## Mg4TiN4 in P-1
r2SCANh results
calculated Eg^dir: 3.01 eV
density: 3.15 g cm⁻³
energy above the convex hull of competing phases: 35 meV/atom

## Cs₃F₅Pd in #127
hybrid DFT (HSE06) results
calculated Eg^dir: 4.75 eV

## β-Ca₂O₄Si in #14
hybrid DFT (HSE06) results
calculated Eg^dir: 6.66 eV

## Zn2SeS in P3m1
r2SCAN+rVV10 results
calculated Eg^dir: 2.09 eV

## In₆O₁₂W in #148
hybrid DFT (HSE06) results
calculated Eg^dir: 3.78 eV
calculated SOC-corrected band gap: 3.71 eV
density: 7.58 g cm⁻³
energy above the convex hull of competing phases: 30 meV/atom

## ZrCuSiAs-type AsLaOZn in #129
hybrid DFT (HSE06) results
calculated Eg^dir: 1.31 eV
calculated SOC-corrected band gap: 1.19 eV
experiment: optical gap = 1.5 eV (direct allowed; weak absorption tail below 3 eV, assigned with bulk data and calculations, optical absorption), band gap = 1.5 eV (tetragonal ZrCuSiAs-type, quoted from earlier work)

## Ge₃O₆W in #15
hybrid DFT (HSE06) results
calculated Eg^dir: 3.42 eV

## O₁₃Sc₂Zr₅ in #146
hybrid DFT (HSE06) results
calculated Eg^dir: 5.56 eV
calculated SOC-corrected band gap: 5.45 eV

## ordered Hg₀.₅Cd₀.₅O in #12
hybrid DFT (HSE06) results
calculated Eg^dir: 1.96 eV
calculated SOC-corrected band gap: 1.98 eV

## GeInTe₃ in #162
hybrid DFT (HSE06) results
calculated Eg^dir: 1.30 eV
calculated SOC-corrected band gap: 0.77 eV

## Ca2SnSiAs4 in I-4
HSEsol results
calculated Eg^dir: 1.71 eV
density: 4.22 g cm⁻³
energy above the convex hull of competing phases: 106 meV/atom

## Cs₂LiNbS₄ in #70
hybrid DFT (HSE06) results
calculated Eg^dir: 3.31 eV

## ordered CdSe₀.₅S₀.₅ in #156
HSE06+D3 results
calculated Eg^dir: 1.78 eV
density: 5.34 g cm⁻³
energy above the convex hull of competing phases: 8 meV/atom

## ordered Mg₀.₈Zn₀.₂Te in #160
hybrid DFT (HSE06) results
calculated Eg^dir: 2.56 eV
calculated SOC-corrected band gap: 2.27 eV

## beta-InSe
hybrid DFT (HSE06) results
calculated Eg^dir: 1.11 eV
calculated SOC-corrected band gap: 1.08 eV
experiment: band gap = 1.27 eV (300 K, optical absorption), band gap = 1.34 eV (12 K, photoluminescence)

## Ba₃Hf₂O₇ in #139
hybrid DFT (HSE06) results
calculated Eg^dir: 5.29 eV
calculated SOC-corrected band gap: 5.17 eV